| formula | symmetry | case | theory | remark | result | observed |
|---|---|---|---|---|---|---|
| η2-AlCu | C2/m | started as C2/m | PBE+D3 | - | density of states within about 0.2 eV of the Fermi level 0.206 states/eV per atom | - |
| SnHgSeTe | R3m, no. 160 | - | GGA-PBEsol | - | computed band gap 0.0 eV | - |
| Sn$_{2}$NbMo$_{2}$S$_{10}$ | P$\bar{3}$m1, no. 164 | - | PET-OMat-S (machine-learned potential) | doubtful: it includes the strain energy of another functional's geometry | formation energy -0.5 eV/atom | - |
| InGa$_{2}$Sb$_{2}$As | P3m1, no. 156 | at a pressure of 6 GPa | HSE06@PBE | - | computed band gap 0.9 eV | - |
| rock-salt indium(III) nitride | - | at a pressure of 3 GPa | r2SCAN meta-GGA | - | computed band gap 0.5 eV | InN (P63mc) at ambient pressure: band gap 0.7 eV (300 K, direct) |
| AuIn$_{4}$ | I4/mmm, no. 139 | - | r2SCAN+rVV10 | - | density of states within about 0.2 eV of the Fermi level 0.390 states/eV per atom | - |
| titanium(IV) sulfide (TiS$_{2}$) | P$\bar{3}$m1, no. 164 | +2.4% strain along the [1$\bar{1}$00] axis, no transverse cell relaxation | AM05 | - | mean Fermi velocity 3.141 10⁵ m/s | - |
| silver niobium oxide (AgNbO$_{3}$) | R3c, no. 161 | - | GGA-PBEsol | - | computed band gap 1.8 eV | AgNbO3 (Pbcm): optical gap 2.8 eV (roughly, at an unstated temperature, by optical absorption, on a polycrystal) |
| GeSSe | - | atomically thin sheet | HSE03 | doubtful | electron affinity 5.7 eV | - |
| MoGeHf | I4mm, no. 107 | - | optB86b-vdW | - | volume 17 Å³/atom | - |
| high quartz (silicon dioxide) | - | (10$\bar{1}$0) biaxial strain, ε = -1.2% | rigid-ion Morse (force field) | - | volume 14 Å³/atom | unstrained SiO2 (P6222): volume 13.23 Å³/atom (diffraction) |
| hexagonal close-packed molybdenum | - | - | r2SCAN meta-GGA | - | density of states within about 0.2 eV of the Fermi level 1.168 states/eV per atom; mean Fermi velocity 5.466 10⁵ m/s | - |
| Mn$_{2}$OS | R$\bar{3}$m, no. 166 | - | GGA-PBE | - | hole mass (harmonic mean over directions) 0.395 m_e; largest spin moment on one atom 4.152 μB | - |
| Ga4As3F3 | C2 | - | TASK | - | computed band gap 0.7 eV | - |
| SnHfSiO6 | P2221 | P2221 order with 100% unlike pairs | GGA-PBE | - | formation energy -2.5 eV/atom | - |
| Pb3Si5 | Pmm2 | +2% biaxial strain in the (001) plane | GGA-PBE | doubtful | energy relative to the unstrained cell 4.161 meV/atom | - |